Calculated properties

According to HSEsol, akimotoite (magnesium metasilicate) (R-3) has an a-axis lattice constant of 4.700 Å and a c of 13.474 Å. In the lab, MgSiO3 (R-3) shows a = 4.729, c = 13.561 Å (single crystal, single-crystal X-ray diffraction).
According to DFT-PBEsol, perovskite YTiO₃ (Pnma) has an a-axis lattice constant of 5.649 Å, a b-axis length of 7.576 Å and a c of 5.264 Å. Experiment gives YTiO3 (Pnma) a = 5.689, b = 7.609, c = 5.335 Å (293 K, diffraction, on the paper's own axes).
According to revPBE+D3, sulvanite copper niobium sulfide has an a-axis lattice constant of 5.351 Å. As measured, it has a = 5.5 Å (294 K, diffraction).
At the HSE06+D3 level, barium neodymium zinc oxide (BaNd₂ZnO₅) (I4/mcm) shows an a-axis lattice constant of 6.690 Å and a c of 11.438 Å. Experimentally, it has a = 6.76, c = 11.546 Å (tetragonal, x-ray powder Rietveld refinement).
According to RPBE, Ca3ZrSi2O9 (P21/c) has an a-axis lattice constant of 7.511 Å, a b-axis length of 10.423 Å, a c of 10.628 Å and a β of 91.31 degrees.
At the rev-vdW-DF2 level, skutterudite cobalt triantimonide shows an a-axis lattice constant of 9.079 Å. Experimentally, CoSb3 (Im-3) has a = 9.039 Å.
According to LAK, B2 caesium iodide has an a-axis lattice constant of 4.620 Å. When it is measured, a = 4.57 Å (298 K).
At the optB88-vdW level, gallium tin sulfide (Ga₂Sn₂S₅) (Pna2₁) shows an a-axis lattice constant of 12.556 Å, a b-axis length of 6.295 Å and a c of 10.988 Å. In experiments on Ga2Sn2S5 (Pna21), a = 12.41, b = 6.22, c = 10.88 Å (diffraction, on the paper's own axes).
At the optB86b-vdW level, cotunnite-type PbBr2 (Pnma) shows an a-axis lattice constant of 7.995 Å, a b-axis length of 4.738 Å and a c of 9.621 Å. Measurements on it find a = 8.059, b = 4.732, c = 9.54 Å (diffraction, on the paper's own axes).
At the PBE0 level, AsI3 (R-3) shows an a-axis lattice constant of 7.570 Å and a c of 23.395 Å. In the lab, AsI3 (R-3) shows a = 7.208, c = 21.436 Å (diffraction).
According to PBE+D3, CuSe₃Br (Pmna) has an a-axis lattice constant of 14.349 Å, a b-axis length of 4.416 Å and a c of 7.641 Å. Experimentally, it has a = 14.363, b = 4.488, c = 7.696 Å (diffraction, on the paper's own axes).
At the DFT (r2SCAN) level, Na2In2GeS6 (Cc) shows an a-axis lattice constant of 12.164 Å, a b-axis length of 7.928 Å, a c of 12.398 Å and a β of 108.67 degrees. Experiment gives Na2In2GeS6 (Cc) a = 12.165, b = 7.821, c = 12.236 Å (single crystal, 293 K, single-crystal X-ray diffraction, on the paper's own axes).